Experimentally, CuNd2O4 (I4/mmm) has a volume of 13.53 Å³/atom (diffraction). At the r2SCAN level, T′-CuNd₂O₄ in I4/mmm, tetragonal shows a volume of 13.7 Å³ per atom.
In the lab, LiTaO3 (R3c) shows a volume of 10.56 Å³/atom (diffraction). According to r2SCAN, LiTaO3 in Pnma has a volume of 10.1 Å³ per atom.
When O2Si (Cmc21) is measured, the volume is 16.90 Å³/atom (150 K, diffraction). According to r2SCAN, O₂Si in Cmc2₁, orthorhombic has a volume of 17.1 Å³ per atom.
In experiments on Nd2Pt2O7 (Fd-3m), the volume is 12.80 Å³/atom (diffraction). According to r2SCAN, Nd2Pt2O7 in Fd-3m has a volume of 12.9 Å³ per atom.
Experiment gives Ba2CaMgAl2F14 (C2/c) a volume of 12.85 Å³/atom (diffraction). At the r2SCAN level, Ba2CaMgAl2F14 in C2/c shows a volume of 12.8 Å³ per atom.
At the r2SCAN level, CCuO₅Sr₂ in I4/m, tetragonal shows a volume of 12.7 Å³ per atom.
At the r2SCAN level, Ba2LaSbO6 in Pn-3 shows a volume of 16.2 Å³ per atom.
At the r2SCAN+rVV10 level, AsBa₄BiO in I4mm, tetragonal shows a volume of 35.1 Å³ per atom.
According to r2SCAN, Sr2ScIrO6 in C2/m has a volume of 12.7 Å³ per atom.
According to r2SCAN, NO₃PSr₂ in Pnma, orthorhombic has a volume of 13.9 Å³ per atom.
According to r2SCAN, orthorhombic SnTi₃ has a volume of 18.1 Å³ per atom.
According to r2SCAN, CuInSeS in Cc has a volume of 22.8 Å³ per atom.
Measurements on Li2Sn(OH)6·2H2O (P21/c) find a volume of 8.04 Å³/atom (100 K, diffraction). According to r2SCAN+rVV10, Li2Sn(OH)6·2H2O in P21/c has a volume of 7.8 Å³ per atom.
At the r2SCAN level, potassium samarium iridium oxide (K₂Sm₂IrO₇) in R3̄c, rhombohedral shows a volume of 14.4 Å³ per atom.
Measurements on IrO4Sr2 (I41/acd) find a volume of 13.89 Å³/atom (diffraction). According to r2SCAN, Ruddlesden-Popper IrO₄Sr₂ has a volume of 13.9 Å³ per atom.
According to r2SCAN, bismuth niobium oxide (Bi₃NbO₇) in C222₁, orthorhombic has a volume of 14.9 Å³ per atom.